Calculated properties

VSiO4 (I4_1md) / r²SCAN / heat of formation -2.77 eV per atom
MgAgAs-type ScAuSn / PET-OMAD-S (machine-learned potential) / heat of formation -0.83 eV per atom
NaLiNbO2 (Cm) / PET-OMat-S (machine-learned potential) / isotropic shear modulus μ (Hill approximation) 34.67 GPa / aggregate Young's modulus Y (VRH) 89.66 GPa / highest Γ-point phonon frequency of the simulation cell 544.2 cm-1 / polycrystalline Poisson's ratio ν (Hill average) 0.293 / polycrystalline longitudinal elastic wave velocity vl 5.470 km s⁻¹ / transverse sound velocity vt of the polycrystalline aggregate 2.959 km s⁻¹
Sn2GeSi (R3m), -1% uniaxial strain along [0001] / LDA / average transverse strain 0.292 %
AsI3 (arsenic triiodide), 2D slab / HSE06 / electron affinity 3.95 eV
IrNi3Si4 (Pm) / PET-OMat-S (machine-learned potential) / heat of formation -0.53 eV per atom
cubic strontium hafnate / GW (G0W0@PBE) / theoretical minimum direct energy gap 5.823 eV [experiment: SrHfO3 (Pnma): band gap 6.1 eV (film, spectroscopic ellipsometry)]
Fe2PtNi (R3m) / EAM (force field) (remark: without LO-TO splitting) / maximum zone-center phonon frequency (no LO-TO splitting) 278 cm-1
KGe3P3 (Pmc2_1), biaxially strained by +2.4% in the (001) plane / BLYP+D3 / volume per atom 27.1 Å^3/atom
A-lanthanum oxide, biaxially strained by +2.25% in the (0001) plane / GW (G0W0@PBEsol) / theoretical electronic band gap 5.12 eV [experiment: unstrained La2O3 (P-3m1): band gap 6.0 eV (approximate)]
PbTiO3 (lead titanate) (Amm2) / GLLB-SC / theoretical electronic band gap 3.37 eV
Ga2AlSbAs2 (Imm2) / PET-OMat-S (machine-learned potential) / heat of formation -0.27 eV per atom
CaLaNi2O5 (P4/mmm) / r²SCAN / maximum local spin moment 1.200 Bohr magnetons
Cd2TeSe (P-4m2) / PBE / lowest zone-center optical phonon frequency (negative if imaginary) 38.65 cm-1
WTiSi2 (Pmm2), biaxially strained by -1% in the (001) plane / PET-MAD-S 1.6 (machine-learned potential) / energy relative to the unstrained structure 1.996 meV/atom / average in-plane stress (tensile positive) -2.175 GPa
MnNbP2 (P-3m1), at 1.5 GPa / MACE-MPA-0 (machine-learned potential) / volume per atom 14.1 Å^3/atom
ε-indium monoselenide (P-6m2), biaxially strained by -1% in the (0001) plane / B3PW91 / theoretical electronic band gap 1.55 eV [experiment: unstrained InSe (P-6m2): band gap 1.31 eV (4 K, near-band-edge photoluminescence peak)]
InSc2AlN4 (P-4m2), +1.5% biaxial strain parallel to (001), zero out-of-plane strain / r2SCAN0 (remark: doubtful: the k-points may have missed a band edge, or a crossing of bands) / theoretical electronic band gap 3.83 eV
YTaO4 (yttrium tantalate) (P2_1) / HSE06 / theoretical electronic band gap 4.70 eV [experiment: YTaO4 (phase not stated): optical gap 5.1 eV (absorbance spectrum)]
Sn3Si5 (P3m1) / PET-MAD-S 1.6 (machine-learned potential) / isotropic shear modulus μ (Hill approximation) 35.36 GPa / aggregate Young's modulus Y (VRH) 89.68 GPa / elastic stiffness constant C11 114.3 GPa / elastic stiffness constant C12 44.38 GPa / elastic stiffness constant C13 30.09 GPa / elastic stiffness constant C33 142.9 GPa
IrO2 (P42/mnm) / r²SCAN / cell length a 4.487 Å / cell length c 3.162 Å / mass per unit volume 11.70 g/cm3 / average nearest-neighbor distance ⟨dNN⟩ 1.958 Å / d_min(Ir–any atom) 1.958 Å [experiment: a = 4.49, c = 3.14 Å (rutile), density 11.7 g/cm³ (tetragonal, 298 K)]
WNiAl2 (Fm-3m) / r²SCAN / lowest zone-center optical phonon frequency (negative if imaginary) 168.0 cm-1
Ge (germanium) / LDA / bulk modulus B0 73 GPa [experiment: bulk modulus 75 GPa (diamond, 300 K)]
cubic potassium hexabromorhenate (Fm-3m) / PBE (remark: not the ground state) / polycrystalline Poisson's ratio ν (Hill average) 0.295 / polycrystalline longitudinal elastic wave velocity vl 2.074 km s⁻¹ / transverse sound velocity vt of the polycrystalline aggregate 1.117 km s⁻¹ / θD from elastic constants 115.2 K